DFT results

According to DFT (PBEsol), Pd2SbSn [Amm2] has a formation energy of -0.5 eV/atom. At the PET-OMAD-S (machine-learned potential) level, Mo4Nb2W [R3m] shows an elastic constant C44 of 19.04 GPa, a Poisson's ratio (Hill average) of 0.439, a longitudinal speed of sound in a polycrystal of 4.864 km/s, a transverse speed of sound in a polycrystal of 1.607 km/s and an elastic Debye temperature of 214.2 K. At the rVV10 level, C14H14N4O4 [P-1] (biaxially strained by +1.5% in the (100) plane) shows a computed smallest direct gap of 1.685 eV. At the DFT (r2SCAN) level, BaFeLaO6Sr [F-43m] (remark: not the ground state) shows a net magnetic moment of 0.3 μB/atom. According to DFT (r2SCAN), Pb4SSe2Te [P4/mmm] has a hole mass (harmonic mean over directions) of 0.143 m_e, a shear modulus (Hill average) of 27.72 GPa, a Young's modulus (Hill average) of 70.02 GPa, an elastic constant C11 of 86.24 GPa and an elastic constant C12 of 50.49 GPa. At the hybrid DFT (HSE06) level, La3NbO7 [Cmcm] (under uniaxial strain of +1.6% in the [010] direction) shows a lattice constant a of 11.07 Å, a lattice constant b of 7.693 Å, a lattice constant c of 7.757 Å, a density of 6.252 g/cm³, a mean distance to the nearest neighbour of 2.157 Å and a shortest distance from Nb to its first shell of neighbours of 1.984 Å. Experiment gives La3NbO7 (Cmcm) a = 11.176, b = 7.639, c = 7.761 Å (polycrystal, X-ray diffraction, on the paper's own axes). According to DFT (r2SCAN), In2NbO8Ta [P2] has a computed smallest direct gap of 4.057 eV. According to hybrid DFT (HSE06), Bi2O4Pb [C2/m] has a computed band gap of 2.1 eV.